Computed values

LuScGe2 (Pm) by r²SCAN => volume 20 Å³/atom
Cu8SnGe (P422) by HSE06 => volume 15 Å³/atom
MgCd4S3Te2 (I-4m2) by r²SCAN => volume 29 Å³/atom
Ca2La2Ir8As7P (I4mm) by PBEsol => volume 19 Å³/atom
Ba2TeH2 (I4/mmm) by HSE06 => volume 27 Å³/atom
AgAlTe2 (Pmn21) by HSE06 => volume 31 Å³/atom; vs lab value: AgAlTe2 (I-42d): volume 29.31 Å³/atom (diffraction)
Ba2Co2SiGe (Imma) by PBEsol => volume 25 Å³/atom
ZnInAl10 (C2/m) by MACE-MPA-0 (machine-learned potential) => volume 17 Å³/atom
SrLaAu3 (Cmcm) by PET-MAD-S 1.6 (machine-learned potential) => volume 27 Å³/atom
Ga8Sn (I4/mmm) by r²SCAN => volume 19 Å³/atom
GeSc2Te4 (I-4m2) by r²SCAN => volume 29 Å³/atom
Ca3In4O9 (R32) by N12 => volume 14 Å³/atom
VNbO4 (P2/c) by HSE06 => volume 11 Å³/atom
Sc2Ti2Ni8AlGa3 (Cm) by PBEsol => volume 13 Å³/atom
yttrium sesquitelluride (Fddd) by HSE06 => volume 35 Å³/atom
Ca3Sn (P63/m) by r2SCAN+D3(BJ) => volume 31 Å³/atom
ferroelectric CDA by PBEsol => volume 16 Å³/atom; vs lab value: volume 15.72 Å³/atom (diffraction)
InGa4P4As (Cm) by r²SCAN => volume 22 Å³/atom
NiRh3Al8 (Pm-3m) by MACE-MPA-0 (machine-learned potential) => volume 16 Å³/atom
Ca3AgGa3Sn2 (P-62m) by PBEsol => volume 23 Å³/atom
Ni6Co2CuIn6 (R-3) by r²SCAN => volume 16 Å³/atom
V3WCo4Ge4 (Pm) by MACE-MPA-0 (machine-learned potential) => volume 13 Å³/atom
Be6Hg2Mg3ZnTe12 (Cm) by r²SCAN => volume 28 Å³/atom
NaSbSe2 (C2/m) by optB88-vdW => volume 26 Å³/atom